Calculated properties

DFT-r2SCAN run on AlGaTi₄C₃ in P2/m, #10 finished: mean atomic volume = 12 Å³/atom
r²SCAN+U run on Ti₆Hf₂BaLi₆O₂₀ in R-3, #148 finished: mean atomic volume = 11 Å³/atom
r²SCAN+rVV10 run on AgSr₂Li₃Te₄ in P-3m1, #164 finished: mean atomic volume = 29 Å³/atom
DFT-r2SCAN run on AlZnRh₂ in Fm-3m, #225 finished: mean atomic volume = 13 Å³/atom
DFT-r2SCAN run on RuIrZn6 in P-3m1 finished: mean atomic volume = 14 Å³/atom
DFT-r2SCAN run on Al₄Ag in R-3m, #166 finished: mean atomic volume = 16 Å³/atom
r²SCAN+rVV10 run on Hf₂Ag₅F₁₃ in P-1, #2 finished: mean atomic volume = 13 Å³/atom
DFT-r2SCAN run on Be₆W₅O₂₄ in P-4, #81 finished: mean atomic volume = 21 Å³/atom
DFT-r2SCAN run on Sc₃SbTe in P4/nmm, #129 finished: mean atomic volume = 24 Å³/atom
DFT-r2SCAN run on HfTi2C in Cmmm finished: mean atomic volume = 16 Å³/atom
DFT-r2SCAN run on LaP₃N₆ in Pa-3, #205 finished: mean atomic volume = 13 Å³/atom
DFT-r2SCAN run on IrSc₅Bi₆Te₆O₃₆ in P321, #150 finished: mean atomic volume = 13 Å³/atom
DFT-r2SCAN run on HgAgLaCaO₄ in P2/c, #13 finished: mean atomic volume = 18 Å³/atom
DFT-r2SCAN run on MoTi₄Si₄ in P4₁2₁2, #92 finished: mean atomic volume = 15 Å³/atom
DFT-r2SCAN run on Bi2WO6 in P212121 finished: mean atomic volume = 15 Å³/atom; vs observed: Bi2WO6 (Pca21): volume = 13.53 Å³/atom (296 K, diffraction)
DFT-r2SCAN run on K7Na8MoC16 in Pm finished: mean atomic volume = 19 Å³/atom